compound	symmetry	system	functional	remark	result	measured
Ag2NiRu	R3m, no. 160	-	GGA-PBE	-	near-Fermi-level density of states (DOS, window half-width ≈ 0.2 eV) 1.033 states/eV per atom; average electron speed at the Fermi level 3.262 10⁵ m/s	-
h-BN	-	-	PBE0	-	calculated minimum direct band gap 5.559 eV	BN (hexagonal (layered), P63/mmc): smallest direct gap 6.42 eV (film, 300 K, photocurrent excitation spectroscopy)
rocksalt LaTe	Fm-3m, no. 225	-	LDA	-	volume 31.9 Å3/atom	volume 33.11 Å³/atom (diffraction)
MoSSe	-	two-dimensional (2D) nanosheet, biaxial in-plane strain ε = +1%	PBE0@PBE	doubtful	E_vac − E_VBM 5.79 eV	-
Cr3SnO	P-4m2	-	r²SCAN	-	net spin moment 0.00 μB/atom	-
WS2	-	two-dimensional (2D) nanosheet, uniaxial strain ε_xx = +6%, x ∥ shortest lattice vector	GFN1-xTB (tight binding)	-	near-Fermi-level density of states (DOS, window half-width ≈ 0.2 eV) 0.275 states/eV per atom; strain energy 23.39 meV per atom; uniaxial membrane stress (negative in compression) 4.096 N/m	-
YInScN3	P-3m1, no. 164	-	GGA-PBE	without LO-TO splitting	highest Γ-point phonon frequency 585 cm^-1	-
ordered GaP0.5As0.5	P3m1, no. 156	-	GFN1-xTB (tight binding)	-	lowest optical-branch frequency at the BZ center (negative for an imaginary mode) 58.48 cm^-1	-
BiLiBr4	-	two-dimensional (2D) nanosheet, biaxial in-plane strain ε = -0.5%	GGA-PBE	-	CBM depth below vacuum 4.53 eV	-
ordered HgSe0.4Te0.6	I-4m2, no. 119	-	PET-OMAD-S (machine-learned potential)	-	volume 32.3 Å3/atom	-
rutile HfO2	P4_2/mnm, no. 136	-	GGA-PBE	-	calculated band-gap energy 3.79 eV	HfO2 (amorphous): band gap 5.7 eV (electron energy loss spectroscopy)
SnPtO2	R-3m, no. 166	-	PBE+U	-	near-Fermi-level density of states (DOS, window half-width ≈ 0.2 eV) 0.386 states/eV per atom; average electron speed at the Fermi level 4.965 10⁵ m/s	-
cubic Rb2SiF6	Fm-3m, no. 225	ε_[001] = +1%, uniaxial	r²SCAN	-	static ε_r 4.7	-
ordered Mg0.5Zn0.5Se	R-3m, no. 166	-	PET-OMat-S (machine-learned potential)	-	ΔH_f -0.80 eV/atom	-
TaW3C2	P63/mmc	at 12 GPa	GGA-PBEsol	-	a-axis lattice constant 2.967 Å; unit cell dimension c 19.33 Å; crystal density 17.05 g/cm^3; average nearest-neighbour interatomic distance 2.229 Å; min. C–1NN distance 2.077 Å; distance from carbon to the furthest atom in its first coordination sphere 2.152 Å	-
cubic TiPbO3	-	relaxed from Pm-3m	SevenNet-0 (machine-learned potential)	-	volume 12.5 Å3/atom	TiPbO3 (P4mm): volume 12.66 Å³/atom (90 K, diffraction)
AlScYN3	P3m1, no. 156	ε = +1.6% along [1-100], all other strain components zero	GGA-PBE	-	directionally averaged hole effective mass (harmonic mean) 0.431 mₑ; strain energy 2.942 meV per atom; tension-positive uniaxial stress 5.301 GPa	-
Al6WTi	C2/m, no. 12	-	PET-OMat-S (machine-learned potential)	-	volume 15.4 Å3/atom	-
beta-Sn3N4	-	-	PBE+D3(BJ)	doubtful	elastic stiffness constant C11 90.92 GPa; elastic stiffness constant C12 140.8 GPa; elastic stiffness constant C13 62.83 GPa; elastic stiffness constant C33 234.4 GPa; elastic stiffness constant C44 35.78 GPa	-
TaNbSiGe	Pmm2	-	PET-OMAD-S (machine-learned potential)	-	lowest optical-branch frequency at the BZ center (negative for an imaginary mode) 76.26 cm^-1	-
cubic HfSrO3	-	-	SCAN	-	volume 13.9 Å3/atom	-
ordered PbSe0.75Te0.25	C2/m, no. 12	(100) biaxial strain, ε = -0.75%	mBJ	-	calculated band-gap energy 0.81 eV	-
ordered Cd0.75Zn0.25S	Pm, no. 6	+1% (001) biaxial strain, out-of-plane dimension fixed	GGA-PBE	-	CBM effective mass 0.13 mₑ	-
Se	Pbam	-	PET-OMAD-S (machine-learned potential)	doubtful: it includes the strain energy of another functional's geometry	ΔE (vs. P3121 phase) 95.02 meV per atom	-
Ag3Ta	Pm-3m, no. 221	cell parameters taken from TaIr3	LDA	-	near-Fermi-level density of states (DOS, window half-width ≈ 0.2 eV) 1.574 states/eV per atom; average electron speed at the Fermi level 2.199 10⁵ m/s	-
ordered Mg0.5Zn0.5O	P-4m2, no. 115	(001) biaxial strain, ε = +1%	SevenNet-l3i5 (machine-learned potential)	-	volume 12.4 Å3/atom	-
CaNdV2O5	P4/mmm	-	GGA-PBEsol	-	ΔH_f -2.73 eV/atom	-
ordered Y3Sc0.5In0.5N4	P2/m, no. 10	-	GGA-PBEsol	-	a-axis lattice constant 5.885 Å; lattice parameter b 3.390 Å; unit cell dimension c 11.14 Å; crystal density 6.106 g/cm^3; average nearest-neighbour interatomic distance 2.371 Å; conventional unit-cell parameter β 99.83 °	-
CoPtRuMn	P4mm, no. 99	cell parameters taken from MnFePtCo	GGA-PBEsol	-	near-Fermi-level density of states (DOS, window half-width ≈ 0.2 eV) 1.276 states/eV per atom; average electron speed at the Fermi level 2.194 10⁵ m/s; spin polarization around the Fermi energy -8.17 %; maximum spin magnetic moment on a single atom 3.193 μB	-
ordered Ge0.4Si0.6	Cm, no. 8	-	GGA-PBEsol	-	⟨d_NN⟩ (Ge site, 4-fold coordination) 2.405 Å	-
Al5CuMoW	P4/mmm, no. 123	-	GGA-PBEsol	doubtful	near-Fermi-level density of states (DOS, window half-width ≈ 0.2 eV) 0.130 states/eV per atom	-
ZrO2	Pca21	-	GGA-PBEsol	-	a-axis lattice constant 5.258 Å; lattice parameter b 5.054 Å; unit cell dimension c 5.074 Å; crystal density 6.070 g/cm^3; average nearest-neighbour interatomic distance 2.068 Å; shortest Zr–X distance (X any atom) 2.037 Å	a = 5.26, b = 5.068, c = 5.077 Å (diffraction, on the paper's own axes); ZrO2 (phase not stated): density 6.1 g/cm³ (ceramic, hot isostatically pressed)